First-principles data

| Formula | Symmetry | System | Theory | Remark | Result | experimental value |
|---|---|---|---|---|---|---|
| FeOCl (iron oxychloride) | #13 | uniaxial ε_[100] = +1%, ε<sub>⊥</sub> = 0 | rev-vdW-DF2 | - | mean NN distance 2.056 Å; shortest Cl nearest-neighbour distance 2.353 Å; longest center-to-vertex distance in the Cl coordination polyhedron 2.353 Å | - |
| ScCu2InO4 | P2/m | - | PBE | - | arithmetic mean of the Voigt and Reuss shear moduli 38.55 GPa; Hill-averaged Young's modulus 105.0 GPa; polycrystalline Poisson's ratio ν (Hill average) 0.361; polycrystalline longitudinal elastic wave velocity v<sub>l</sub> 5.786 km/s; shear sound speed (polycrystalline) 2.696 km/s | - |
| RuPtNi<sub>6</sub> | #25 | - | PET-OMat-S (machine-learned potential) | - | mean atomic volume 11.9 A^3/atom | - |
| NbAs (niobium arsenide) | #194 | - | PBE | - | B<sub>0</sub> 158 GPa | NbAs (tetragonal, I41md): bulk modulus = 180 GPa (high-pressure XRD) |
| CuH<sub>4</sub>CoO<sub>4</sub> | #2 | uniaxial ε_[100] = +1.6%, ε<sub>⊥</sub> = 0 | rVV10 | - | maximum local spin moment 2.543 μB; elastic strain energy 0.614 meV/atom; stress along the uniaxial loading direction (positive for tension) 1.496 GPa | - |
| Cd2SeTe | R3m | - | PBEsol | - | mass density 5.747 g cm⁻³; mean NN distance 2.681 Å; lattice parameter a 4.451 Å; lattice constant c 21.80 Å; min. NN distance for Cd 2.633 Å | - |
| LiNiVO<sub>4</sub> (lithium nickel vanadate) | #63 | sheared by +1.8% between the [010] and [100] axes | PET-OMat-S (machine-learned potential) | - | elastic strain energy 0.527 meV/atom; σ<sub>shear</sub> 0.859 GPa | - |
| Cu<sub>4</sub>In<sub>3</sub>AlO<sub>8</sub> | #10 | [001] axis strained uniaxially by -1% | PBEsol | - | mean atomic volume 12.7 A^3/atom | - |
| Zr2GeSiS2 | P-4m2 | -0.8% biaxial strain in the (001) plane | PBEsol | - | lattice parameter a 3.532 Å; lattice constant c 8.028 Å; mass density 5.760 g cm⁻³; mean NN distance 2.593 Å; shortest Ge nearest-neighbour distance 2.497 Å; longest center-to-vertex distance in the Ge coordination polyhedron 2.814 Å | - |
| CdSnMgO<sub>3</sub> | #99 | - | HSE06@PBE | - | calculated band-gap energy 1.35 eV | - |
| MnFe2Ni9 | P4/mmm | -1.5% biaxial strain in the (110) plane | PBE | - | net spin moment 1.18 μB/atom | - |
| MnCo<sub>4</sub>Ni<sub>3</sub> | #115 | [001] axis strained uniaxially by +1% | MACE-MPA-0 (machine-learned potential) | - | mean atomic volume 11.2 A^3/atom | - |
| CaZnCd2F8 | Immm | - | PET-OMat-S (machine-learned potential) | - | lowest zone-center optical phonon frequency (negative if imaginary) -37.04 cm-1 | - |
| ordered Hg<sub>0.5</sub>Mg<sub>0.5</sub>S | #8 | - | PBEsol | doubtful: it includes the strain energy of another functional's geometry | heat of formation -0.78 eV atom⁻¹ | - |
| HfS<sub>2</sub> (hafnium disulfide) | #137 | - | CHGNet 0.3.0+D3(BJ) (machine-learned potential) | - | mean atomic volume 19.7 A^3/atom | - |
| Cu<sub>2</sub>InGaO<sub>4</sub> | #12 | - | LDA | - | electron effective mass m* 0.46 m0 | - |
| inverse Heusler Ti<sub>2</sub>CoSi | - | - | PBE | - | maximum local spin moment 1.161 μB | - |
| wurtzite cadmium selenide | - | - | MACE-MPA-0 (machine-learned potential) | without LO-TO splitting | highest phonon wavenumber at q = 0 (without LO–TO splitting) 164 cm-1 | - |
| Fe | Fm-3m | - | SCAN | - | density of states within about 0.2 eV of the Fermi energy 0.857 states/eV per atom; Fermi-surface average of v<sub>F</sub> 4.120 10⁵ m/s; degree of spin polarisation around E<sub>F</sub> -69.17 % | - |
| Zr<sub>4</sub>RuPt<sub>3</sub>Si<sub>4</sub> | #6 | [010] axis strained uniaxially by +3% | PBE | - | mean atomic volume 16.6 A^3/atom | - |
| Pb2SnSe3 | Cmcm | - | r²SCAN0 | doubtful: it includes the strain energy of another functional's geometry | total energy with respect to the P2/m-ordered phase -0.556 meV/atom | - |
| KZnP | #194 | - | revPBE | - | calculated minimum direct energy gap 0.830 eV | - |
| Hf<sub>2</sub>ZrSnO<sub>8</sub> | #25 | - | PBEsol | - | mean atomic volume 11.1 A^3/atom | - |
| NbTi<sub>3</sub>Ge<sub>4</sub>Si<sub>4</sub> | #5 | - | PET-OMat-S (machine-learned potential) | - | lowest zone-center optical phonon frequency (negative if imaginary) 98.04 cm-1 | - |